## MnNi (P4/mmm, #123), +1.5% strain along the [001] axis, no transverse cell relaxation
DFT-PBEsol results
mean nearest-neighbor separation: 2.478 angstrom
shortest Ni nearest-neighbour distance: 2.478 angstrom
longest Ni–neighbour distance in the first coordination sphere: 2.522 angstrom

## CoPtB2 (Pmn21, #31)
r²SCAN+rVV10 results
density of states within about 0.2 eV of the Fermi energy: 0.388 states/eV per atom

## ordered FeGe0.25Si0.75 (R3, #146), (0001) biaxial strain, ε_∥ = +3%, ε_⊥ = 0
DFT-PBE results
near-E_F spin polarization: -80.18 %
maximum local spin moment: 1.132 μB
strain energy: 26.39 meV atom⁻¹
average in-plane stress (tensile positive): 11.60 GPa

## MnMoP2 (P-3m1, #164)
DFT (LDA) results
magnetic moment per atom: 0.36 μB per atom

## YbSi (Cmcm, #63)
DFT (r2SCAN) results
minimum optical phonon frequency ω_min at the Γ point (imaginary modes negative): 84.48 1/cm

## fcc copper
DFT-PBE results
remark: doubtful
compression modulus: 152 GPa
expt.: bulk modulus = 140 GPa (fcc)

## trigonal Se (P3221), -3.6% biaxial strain in the (10-10) plane, other dimensions held
PBE+D3(BJ) results
remark: without LO-TO splitting
highest Γ-point phonon frequency: 211 1/cm
expt.: unstrained Se (P3221): highest zone-centre phonon = 237 cm⁻¹ (Raman-active A1 mode)

## Hf2PbBaO6 (P4/mmm, #123)
DFT-PBEsol results
remark: doubtful
orientationally averaged effective hole mass (harmonic average): 1.520 m0